First-principles data

Ti2NbIn (P4/mmm) was studied in r2SCAN+rVV10 (remark: the magnetic order is undecided), where its largest atomic moment equals 0.49 μB, its magnetisation equals 0.00 T, its size of the spin polarisation at Fermi level equals 0.0 % and its lead of parallel spins over the best other order equals -2.4 meV per magnetic atom.

ThCl (P4/nmm) was studied in r²SCAN, where its largest atomic moment equals 0.05 μB, its magnetisation equals 0.02 T and its size of the spin polarisation at Fermi level equals 23 %.

Zr₃Co (Cmcm, orthorhombic) was studied in r²SCAN, where its largest atomic moment equals 0.86 μB, its magnetisation equals 0.00 T, its size of the spin polarisation at Fermi level equals 0.0 % and its lead of parallel spins over the best other order equals -15 meV per magnetic atom.

Ti2TaRe (F-43m) was studied in r²SCAN, where its largest atomic moment equals 1.15 μB, its magnetisation equals 0.44 T, its size of the spin polarisation at Fermi level equals 22 % and its lead of parallel spins over the best other order equals 31.9 meV per magnetic atom.

Within GGA-PBEsol, USnTe (P4/nmm, tetragonal) is found to have a largest atomic moment of 2.15 μB, a magnetisation of 0.00 T, a size of the spin polarisation at Fermi level of 0.0 % and a lead of parallel spins over the best other order of -24 meV per magnetic atom.

Within r2SCAN+rVV10, Mn₂PbAs₂ (P3̄m1, trigonal) is found to have a largest atomic moment of 4.02 μB, a magnetisation of 0.00 T and a lead of parallel spins over the best other order of -296 meV per magnetic atom.

Within r²SCAN, distorted infinite-layer CaFeO₂ is found to have a largest atomic moment of 3.23 μB, a magnetisation of 0.00 T and a lead of parallel spins over the best other order of -102 meV per magnetic atom.

Ta₂PdGe₂ (I4/mmm, tetragonal) was studied in r²SCAN (remark: the magnetic order is undecided), where its largest atomic moment equals 0.10 μB, its magnetisation equals 0.06 T, its size of the spin polarisation at Fermi level equals 13 % and its lead of parallel spins over the best other order equals 1.5 meV per magnetic atom.

Within r²SCAN, Cr₂SeS (C222, orthorhombic) is found to have a largest atomic moment of 3.45 μB, a magnetisation of 1.10 T and a lead of parallel spins over the best other order of 4.3 meV per magnetic atom.

NdMnO3 (Pnma) was studied in r²SCAN (remark: 4f moments left out), where its largest atomic moment equals 3.39 μB, its magnetisation equals 0.79 T, its size of the spin polarisation at Fermi level equals 100 % and its lead of parallel spins over the best other order equals 12 meV per magnetic atom. When it is measured, the ordered moment is 3.22 μB (for Mn, 1.5 K, neutron powder diffraction).

Cs₂ReI₆ (Fm3̄m, cubic) was studied in r2SCAN+rVV10, where its largest atomic moment equals 2.12 μB, its magnetisation equals 0.00 T and its lead of parallel spins over the best other order equals -16 meV per magnetic atom.

Within GGA-PBE, Mn3GeC (R-3m) is found to have a largest atomic moment of 1.46 μB, a magnetisation of 0.00 T, a size of the spin polarisation at Fermi level of 0.0 % and a lead of parallel spins over the best other order of -26 meV per magnetic atom.

Within r2SCAN+U, Li₂FeIO₆ (R3̄, rhombohedral) is found to have a largest atomic moment of 4.02 μB, a magnetisation of 0.00 T and a lead of parallel spins over the best other order of -27 meV per magnetic atom.

Ir3Pt2Be3 (P4/mmm) was studied in r²SCAN (remark: the magnetic order is undecided), where its largest atomic moment equals 0.36 μB, its magnetisation equals 0.08 T, its size of the spin polarisation at Fermi level equals 37 % and its lead of parallel spins over the best other order equals 1 meV per magnetic atom.

LaAcCrS₄ (I4mm, tetragonal) was studied in r2SCAN+rVV10, where its largest atomic moment equals 2.98 μB, its magnetisation equals 0.00 T and its lead of parallel spins over the best other order equals -76 meV per magnetic atom.

Within r²SCAN, Rh₂H₃ (R3m, rhombohedral) (remark: the magnetic order is undecided) is found to have a largest atomic moment of 0.18 μB, a magnetisation of 0.12 T, a size of the spin polarisation at Fermi level of 51 % and a lead of parallel spins over the best other order of 3.7 meV per magnetic atom.

Within r2SCAN+rVV10, Sr₃TiBi₅ (P6₃/mcm, hexagonal) (remark: the magnetic order is undecided) is found to have a largest atomic moment of 0.28 μB, a magnetisation of 0.00 T, a size of the spin polarisation at Fermi level of 0.0 % and a lead of parallel spins over the best other order of -1 meV per magnetic atom.

Fe2Se3 (Cc) was studied in r²SCAN, where its largest atomic moment equals 3.39 μB, its magnetisation equals 0.00 T and its lead of parallel spins over the best other order equals -511 meV per magnetic atom.

Within r2SCAN+rVV10, Sr2TaO4 (I4/mmm) is found to have a largest atomic moment of 0.18 μB, a magnetisation of 0.00 T, a size of the spin polarisation at Fermi level of 0.0 % and a lead of parallel spins over the best other order of -11 meV per magnetic atom.

Within r²SCAN, TiAuAl (P6₃/mmc, hexagonal) is found to have a largest atomic moment of 0.81 μB, a magnetisation of 0.00 T, a size of the spin polarisation at Fermi level of 0.0 % and a lead of parallel spins over the best other order of -13 meV per magnetic atom.

Sc₃CuC (Pm3̄m, cubic) was studied in r2SCAN+rVV10, where its largest atomic moment equals 0.18 μB, its magnetisation equals 0.22 T, its size of the spin polarisation at Fermi level equals 13 % and its lead of parallel spins over the best other order equals 20.2 meV per magnetic atom.

Within r²SCAN, GdOsH₈ (I4mm, tetragonal) is found to have a largest atomic moment of 6.92 μB, a magnetisation of 0.00 T, a size of the spin polarisation at Fermi level of 0.0 % and a lead of parallel spins over the best other order of -13 meV per magnetic atom.

Within HSE, copper chromium diselenide (R3m, rhombohedral) is found to have a largest atomic moment of 3.02 μB, a magnetisation of 0.00 T and a lead of parallel spins over the best other order of -4 meV per magnetic atom.

Within r2SCAN+D4, ZnZrTe (P4/nmm, tetragonal) (remark: the magnetic order is undecided) is found to have a largest atomic moment of 0.17 μB, a magnetisation of 0.07 T, a size of the spin polarisation at Fermi level of 14 % and a lead of parallel spins over the best other order of 2 meV per magnetic atom.

K₄RhPdC₄ (P3̄m1, trigonal) was studied in r2SCAN+rVV10, where its largest atomic moment equals 0.51 μB, its magnetisation equals 0.05 T, its size of the spin polarisation at Fermi level equals 100 % and its lead of parallel spins over the best other order equals 6.5 meV per magnetic atom.

Within r²SCAN, CaMgAs (P4/nmm) is found to have a largest atomic moment of 0.22 μB, a magnetisation of 0.17 T and a size of the spin polarisation at Fermi level of 94 %.

Within r²SCAN, Ba2Mg (I4/mcm) is found to have a largest atomic moment of 0.19 μB, a magnetisation of 0.03 T, a size of the spin polarisation at Fermi level of 13 % and a lead of parallel spins over the best other order of 35.5 meV per magnetic atom.

cubic perovskite BaOsO₃ was studied in r²SCAN, where its largest atomic moment equals 0.85 μB, its magnetisation equals 0.00 T, its size of the spin polarisation at Fermi level equals 0.0 % and its lead of parallel spins over the best other order equals -5 meV per magnetic atom.

Within r2SCAN+rVV10, TiNb₂Cd (P4mm, tetragonal) (remark: the magnetic order is undecided) is found to have a largest atomic moment of 0.35 μB, a magnetisation of 0.00 T, a size of the spin polarisation at Fermi level of 0.0 % and a lead of parallel spins over the best other order of -1.5 meV per magnetic atom.

Ti₃Se₄ (P6₃/m, hexagonal) was studied in r²SCAN, where its largest atomic moment equals 0.59 μB, its magnetisation equals 0.00 T, its size of the spin polarisation at Fermi level equals 9 % and its lead of parallel spins over the best other order equals -4 meV per magnetic atom.

V₃Co₃Ni₁₇P₆ (R3m, rhombohedral) was studied in r²SCAN, where its largest atomic moment equals 1.88 μB, its magnetisation equals 0.20 T and its size of the spin polarisation at Fermi level equals 34 %.

Within r2SCAN+rVV10, KMn4As3 (P4/mmm) is found to have a largest atomic moment of 3.93 μB, a magnetisation of 0.00 T and a lead of parallel spins over the best other order of -388 meV per magnetic atom.